crystal  symmetry  case  theory  remark  result  measured
tetragonal ZnO  P4₂/mnm  -  SCAN  doubtful: it includes the strain energy of another functional's geometry  energy difference ΔE with respect to the wurtzite phase 34.26 meV per atom  -
monoclinic NaLiAl₂O₄  C2/m  +1.2% shear deformation between [001] and [010]  HSE06@PBE  -  calculated minimum vertical band gap 7.439 eV  -
monoclinic Y₂ScGaAlN₅  Cm  -1.5% [100] uniaxial strain  DFT (PBEsol)  -  cell length a 10.25 Å; lattice constant b 3.193 Å; cell parameter along the c axis 7.957 Å; calculated density 5.560 g/cm³; mean nearest-neighbour distance 2.105 Å; distance from gallium to the closest atom in its first coordination shell 1.972 Å  -
wurtzite ZnSe  P63mc  -2.4% biaxial strain in the (10-10) plane  PBEsol+D3  -  V/N 21.8 Å³ per atom  unstrained ZnSe (P63mc): volume 22.39 Å³/atom (diffraction)
hexagonal K₆PAs  P6̄m2  -  PET-OMat-S (machine-learned potential)  -  elastic stiffness coefficient c44 4.98 GPa  -
monoclinic GaAlSb₂  Cm  +3.6% axial strain along [100] at fixed cross-section  DFT (PBE)  -  average electron effective mass 0.04 m₀  -
rhombohedral AgBiPI  R3m  -  DFT-LDA  -  wavenumber of the lowest-lying optical phonon at the Brillouin zone centre (negative if imaginary) 57.58 cm^-1  -
Ba3PbS4  Pm-3m  -  optB88-vdW  -  average electron effective mass 0.23 m₀  -
rhombohedral ScZnInO₄  R3m  +4.5% shear deformation between [0001] and [11̄00]  DFT-LDA  -  calculated minimum vertical band gap 1.797 eV  -
rock salt LaP  -  -  PET-MAD-S 1.6 (machine-learned potential)  -  bulk modulus B 78 GPa  bulk modulus 67 GPa
L12 CrPt3  Pm-3m  -  r2SCAN meta-GGA  doubtful  ⟨v_F⟩ 3.106 10⁵ m/s  -
C  -  sheet, +3% uniaxial strain along a shortest lattice vector  GFN1-xTB (tight binding)  -  wavenumber of the lowest-lying optical phonon at the Brillouin zone centre (negative if imaginary) 778.4 cm^-1  -